Calculated properties

Within HSEsol, Ba2NiTeO6 in No. 225 (remark: not the ground state) is found to have a maximum spin magnetic moment on a single atom of 1.769 Bohr magnetons.
Within GFN1-xTB (tight binding), InGa5AlP7 in No. 160 is found to have a volume per atom of 22.6 Å^3/atom.
Na2CdOTe in P4/mmm was studied in evGW0@r2SCAN, where its theoretical VBM–CBM gap equals 0.53 eV.
WCoRu in Imm2 was studied in optB88-vdW, where its total magnetic moment per atom equals 0.30 μB/atom.
Ag2Au2SnSb in P4mm was studied in WC, where its density of states within about 0.4 eV of the Fermi energy equals 0.322 states/eV per atom.
Sc6Sn2SiTe3 in No. 12 was studied in vdW-DF3-opt2, where its density of states within about 0.4 eV of the Fermi energy equals 0.316 states/eV per atom.
Within PET-OMAD-S (machine-learned potential), chalcopyrite AIS in No. 122 is found to have a volume per atom of 23.9 Å^3/atom. In the lab, it shows a volume of 24.16 Å³/atom (diffraction).
Cs4Li4Te3Se in No. 107 was studied in r2SCAN, where its enthalpy of formation equals -1.29 eV atom⁻¹.